Simulation summary

formula	space group	case	functional	remark	result	experimental value
GeSeSnTe	R3m	S_Te, sublattice concentration 1/7	PBEsol	doubtful	substitution energy E_sub -0.21 eV	-
MgSe2Sr	P4/mmm	-	PBEsol	doubtful	relative permittivity εr (electronic contribution, averaged over directions) 6.810; long-wavelength index of refraction (isotropic average) 2.610	-
nickel monosilicide(110) surface	Pmmn	8.8 Å thick	PBEsol	-	DOS near EF (about ±0.2 eV) 0.252 states/eV per atom	-
indium(10-10) surface	P63/mmc	5.7 Å thick	r²SCAN	doubtful: it includes the strain energy of another functional's geometry	specific surface energy 0.34 J/m2	In (phase not stated): mean surface energy = 0.674 J/m² (high temperature, printed temperature unit doubtful)
Al4CuRu(100) surface	I422	8.9 Å thick	PBEsol	-	vacuum work function 4.34 eV	-
NiIr3	Pm-3m	-	LDA	-	average volume per atom 13.1 Å³ per atom	-
rutile germanium dioxide(001) surface	P42/mnm	4.4 Å thick	PBE+D3(BJ)	doubtful: it includes the strain energy of another functional's geometry	specific surface energy 2.49 J/m2	-
C5Hf2NbTi2	Imm2	-	r²SCAN	-	E_form -1.00 eV/atom	-
bronze-phase titanium dioxide(100) surface	-	11.8 Å thick	vdW-DF-cx	-	specific surface energy 0.94 J/m2	TiO2 (rutile, P42/mnm): mean surface energy = 2.2 J/m² (surface enthalpy)
AlAs3GaIn(010) surface	Imm2	4.1 Å thick	LDA	doubtful: it includes the strain energy of another functional's geometry	specific surface energy 0.65 J/m2	-
Ba2Cl6Sr	P-62m	-	LDA	doubtful: it includes the strain energy of another functional's geometry	E_form -2.79 eV/atom	-
lithium orthozirconate	Cmcm	N_O (site 1 of 2), dopant: N, 6.25%	PBEsol	-	length of lattice vector a 8.226 angstrom; length of lattice vector b 7.377 angstrom; lattice constant c 6.346 angstrom; average distance from the dopant site to its 5 nearest neighbors 2.077 angstrom; change in cell volume per atom 1.033 %	-
C3Hf2NTi2	R3m	neutral V_C (site 3 of 3), cell size N_atoms = 32	PBEsol	-	DOS near EF (about ±0.4 eV) 0.246 states/eV per atom	-
aluminum fluoride	Pm-3m	-	AM05	-	average volume per atom 11.8 Å³ per atom	AlF3 (R-3c): volume = 10.92 Å³/atom (diffraction)
M'-yttrium tantalate	P2/c	-	PBE	-	E_form -3.26 eV/atom	formation enthalpy = -2067 kJ/mol (M' monoclinic, powder, 298 K, oxide melt solution calorimetry with literature oxide enthalpies)
CoNiCu2Al6	P3m1	-	PET-OMat-S (machine-learned potential)	-	K0 119 GPa	-